{"formula": "tetragonal intermetallic TiWNi2", "sg": "P4/mmm, no. 123", "xc": "PBEsol", "a [Å]": 2.632, "length of lattice vector c [Å]": 7.420, "ρ_calc [g cm⁻³]": 11.27, "average nearest-neighbor distance [Å]": 2.624, "smallest interatomic separation [Å]": 2.621}
{"formula": "PtCu5", "sg": "P-3m1", "xc": "PBEsol", "a [Å]": 2.615, "length of lattice vector c [Å]": 12.37, "ρ_calc [g cm⁻³]": 11.62, "average nearest-neighbor distance [Å]": 2.521, "smallest interatomic separation [Å]": 2.500}
{"formula": "Al2ScInN4", "sg": "R3m", "xc": "PBEsol", "a [Å]": 3.057, "length of lattice vector c [Å]": 29.98}
{"formula": "orthorhombic TiSiGe", "sg": "F222, no. 22", "xc": "PBE", "a [Å]": 4.939, "cell parameter along the b axis [Å]": 8.462, "length of lattice vector c [Å]": 8.697}
{"formula": "In2Al2P3As", "sg": "Pm", "case": "Se substituting for As, 1 in 4", "xc": "r2SCAN", "a [Å]": 7.002, "cell parameter along the b axis [Å]": 4.045, "length of lattice vector c [Å]": 7.086, "average distance from the dopant site to its 4 nearest neighbors [Å]": 2.625, "relative change in volume per atom [%]": 0.444}
{"formula": "eta-AuSn4", "sg": "Ccce", "xc": "PBE", "a [Å]": 6.670, "cell parameter along the b axis [Å]": 11.97, "length of lattice vector c [Å]": 6.552, "ρ_calc [g cm⁻³]": 8.533, "average nearest-neighbor distance [Å]": 2.906, "Au–neighbour distance averaged over the 8 closest atoms [Å]": 2.922, "measured": "a = 6.547, b = 11.757, c = 6.496 Å (X-ray diffraction, on the paper's own axes); AuSn4 (Aea2): density 8.931 g/cm³ (297.8 K, specific gravity of alloy at this composition)"}
{"formula": "rhombohedral ordered Cd0.4Zn0.6S0.6Te0.4", "sg": "R3m, no. 160", "xc": "r2SCAN", "a [Å]": 4.160, "length of lattice vector c [Å]": 50.83}
{"formula": "trigonal ordered W0.5Mo0.5Se0.5Te1.5", "sg": "P-3m1, no. 164", "case": "chlorine incorporated on the tellurium sublattice (ClTe) (site 2 of 3), 1 in 18", "xc": "rev-vdW-DF2", "a [Å]": 3.461, "length of lattice vector c [Å]": 27.61, "average distance from the dopant site to its 3 nearest neighbors [Å]": 2.498, "relative change in volume per atom [%]": -1.085}